DFT results

Calculations on I substituting for Se (site 3 of 3) in Cu3PSe4 [Pmn21] (1 in 16) with DFT (PBEsol) yield an energy of substitution of 0.6 eV.
With DFT (PBEsol), we obtain for Al replacing In (AlIn) (site 1 of 3) in In3NAsSb [#44] (1 in every 15 substituted) (remark: doubtful: it relaxed to a cell whose proportions differ from the given one's by over 8%) a DOS near EF (about ±0.4 eV) of 0.235 states/eV per atom.
Calculations on Mg2GeO4 [#164] with PBEsol0 yield a volume of 11 Å^3/atom. In experiments on Mg2GeO4 (Fd-3m), the volume is 10.01 Å³/atom (diffraction).
Calculations on V substituting for Co in Heusler Co2MnGa [Fm-3m] (1 in 16) with DFT (r2SCAN) (remark: doubtful) yield an energy of substitution of 0.3 eV.